Calculated properties

When Sc₄P₂SbAsO₁₆ (space group Immm) (uniaxially strained by +2.4% along [010]) is calculated with DFT-PBEsol, the calculated band gap is 0.94 eV. When Sn₂Ta₂SSe₇ (space group P3m1) (-1.6% isotropic strain within the (0001) plane) is calculated with HSE06+D3(BJ), the calculated band gap is 0.00 eV. When Cd₃Zn₂STe₄ (space group Cm) is calculated with DFT-PBEsol, the calculated band gap is 0.69 eV. When 1T-PdSe2 (space group P-3m1) (+2.4% uniaxial strain along [0001], other dimensions held) is calculated with DFT-PBEsol, the calculated band gap is 0.00 eV. In experiments on unstrained PdSe2 (Pbca), the band gap is 0.4 eV (powder, resistivity). When Ti₆HfAl intermetallic (space group P6̄m2) is calculated with DFT (r2SCAN), the calculated band gap is 0.00 eV. We ran HSE06+D3(BJ) on C₆H₆ClN (space group P2₁/m) and found that its calculated band gap is 4.89 eV. We ran hybrid DFT (HSE06) on Hf₄SiC₃ (space group P6₃/mmc) and found that its calculated band gap is 0.00 eV. We ran hybrid DFT (HSE06) on Hf₂CAs (space group P6₃/mmc) (+1% isotropic strain within the (0001) plane) and found that its calculated band gap is 0.00 eV. When strontium tin sulfide (Sr₂SnS₃) (space group C2/c) is calculated with DFT (r2SCAN), the calculated band gap is 2.18 eV. We ran HSE06+D3(BJ) on C₁₀H₆O₆ (space group C2/c) (pressure: 1 GPa) and found that its calculated band gap is 3.17 eV. We ran r2SCAN+D3(BJ) on Hg₂SO₄ (space group P2/c) (-1.2% isotropic strain within the (001) plane) and found that its calculated band gap is 2.39 eV. We ran hybrid DFT (HSE06) on MnFePtCo intermetallic (space group Imm2) (uniaxially strained by -1.2% along [100]) (remark: doubtful: it relaxed to a cell whose proportions differ from the given one's by over 8%) and found that its calculated band gap is 0.00 eV.